Simulation summary

MgIr2Si (space group Fm-3m), neutral Si-on-Ir antisite, 32-atom cell; DFT (r2SCAN); density of electronic states g(E) within roughly 0.4 eV on either side of the Fermi level 0.254 states/eV per atom
GePdPt₃Si₃ (space group Pm), arsenic substitutional on silicon (next to 2 Pd, 4 Pt and 2 Si), (100) biaxial strain ε∥ = +1.5% (ordered-cell indexing), 16.7% As; DFT (LDA); density of electronic states g(E) within roughly 0.4 eV on either side of the Fermi level 0.316 states/eV per atom
As₆GaIn₅ (space group Amm2), neutral indium vacancy defect (next to 6 As), 24 atoms/cell; DFT (r2SCAN); density of electronic states g(E) within roughly 0.4 eV on either side of the Fermi level 0.314 states/eV per atom
TiTa2NbAl12 (space group Pmmm), neutral Al-on-Ta antisite, 32-atom cell; DFT (r2SCAN); density of electronic states g(E) within roughly 0.4 eV on either side of the Fermi level 0.274 states/eV per atom
B₂Co₃Ni (space group Cmmm); DFT (PBEsol); density of electronic states g(E) within roughly 0.4 eV on either side of the Fermi level 0.977 states/eV per atom; degree of spin polarisation around EF -42.70 %; max. atomic spin moment ms 0.996 Bohr magnetons
ordered Zn₀.₂₅Cd₀.₇₅Te (space group Pm3̄m); DFT (r2SCAN); density of electronic states g(E) within roughly 0.4 eV on either side of the Fermi level 0.317 states/eV per atom
Cu (space group Fm-3m); revPBE; density of electronic states g(E) within roughly 0.4 eV on either side of the Fermi level 0.319 states/eV per atom; isotropic shear modulus μ (Hill approximation) 43.35 GPa; Young's modulus (Voigt–Reuss–Hill average) 116.8 GPa; second-order elastic constant C11 151.2 GPa; second-order elastic constant C12 116.0 GPa; second-order elastic constant C44 78.06 GPa; vs experiment: shear modulus = 48.3 GPa (293 K, 99.9% purity), Young's modulus = 123 GPa (approximate value), C11 = 168.4 GPa (single crystal, 300 K), C12 = 121 GPa (fcc, single crystal, 298 K), C44 = 75.7 GPa (single crystal, 298 K)
ω-titanium, substitutional hafnium dopant (11-fold site), Hf doping level: 11.1%; DFT (PBE); density of electronic states g(E) within roughly 0.4 eV on either side of the Fermi level 1.131 states/eV per atom
WMoAl10 (space group P312); DFT (PBE); density of electronic states g(E) within roughly 0.4 eV on either side of the Fermi level 0.189 states/eV per atom
rock-salt zirconium nitride; DFT (PBE); density of electronic states g(E) within roughly 0.4 eV on either side of the Fermi level 0.327 states/eV per atom
Co₂Ge₆IrMn₃ (space group Cmmm); RPBE; density of electronic states g(E) within roughly 0.4 eV on either side of the Fermi level 0.600 states/eV per atom; degree of spin polarisation around EF -0.26 %; max. atomic spin moment ms 2.030 Bohr magnetons
TaNbC2 (space group R-3m), N substituting for C, 1 in 14; WC; density of electronic states g(E) within roughly 0.4 eV on either side of the Fermi level 0.332 states/eV per atom
CoRuTaTi (space group P4mm), nickel substitutional on cobalt, Ni doping level: 25%; DFT (LDA); density of electronic states g(E) within roughly 0.4 eV on either side of the Fermi level 0.993 states/eV per atom; degree of spin polarisation around EF 0.56 %; net μ_spin per cell 0.790 Bohr magnetons; max. atomic spin moment ms 0.227 Bohr magnetons
MoNbSSe₃ (space group P3m1), neutral sulfur vacancy defect, 24 atoms/cell; DFT (LDA) (remark: doubtful: the average over energy may be far from the value at the Fermi level itself, and can even change the other way); density of electronic states g(E) within roughly 0.4 eV on either side of the Fermi level 0.295 states/eV per atom
Al₃Cu₂Ni (space group P2/m), cobalt substitutional on nickel, 1 out of 4; DFT (r2SCAN); density of electronic states g(E) within roughly 0.4 eV on either side of the Fermi level 0.226 states/eV per atom
Ir₃V (space group I4/mmm), gold substitutional on iridium (site 2 of 2), 1 out of 24; DFT (r2SCAN); density of electronic states g(E) within roughly 0.4 eV on either side of the Fermi level 0.718 states/eV per atom